Calculated properties

TASK run on NaInSn2 [P212121, No. 19] finished: calculated energy band gap = 0.76 eV
r2SCAN meta-GGA run on CsCl-type ZrRu finished: r.m.s. velocity on the Fermi surface = 8.11 10⁵ m/s, Drude plasma frequency for E ∥ a = 4.84 eV, ωp,b = 4.84 eV, c-axis plasma frequency = 4.84 eV
GGA-PBEsol run on idealized high-cristobalite gallium phosphate finished: modulus of rigidity (G) = 27 GPa, Young's modulus = 75 GPa
r2SCAN meta-GGA run on Ru2TaGe [I4/mmm, No. 139] (remark: the magnetic order is undecided) finished: net magnetization = 0.23 μ_B/atom
HSE06 hybrid DFT run on Cu2HgSnTe3Se [Cm], temperature: 300 finished: HSE06-BTE ratio of four-phonon to total scattering for heat-conducting modes at T = 300 K = 18.5 %, phonon mean free path at 50% cumulative lattice thermal conductivity at 300 K (BTE, HSE06) = 121.9 nm
HSE06 hybrid DFT run on lithium ditungstate [P-1, No. 2] finished: V/N = 12.4 Å3/atom [experiment: volume = 12.26 Å³/atom (diffraction)]
r2SCAN meta-GGA run on Ti4SnC3 [P63/mmc, No. 194] finished: net magnetization = 0.00 μ_B/atom
GGA-PBEsol run on TaFeGe [Pnma, No. 62] finished: V/N = 13.7 Å3/atom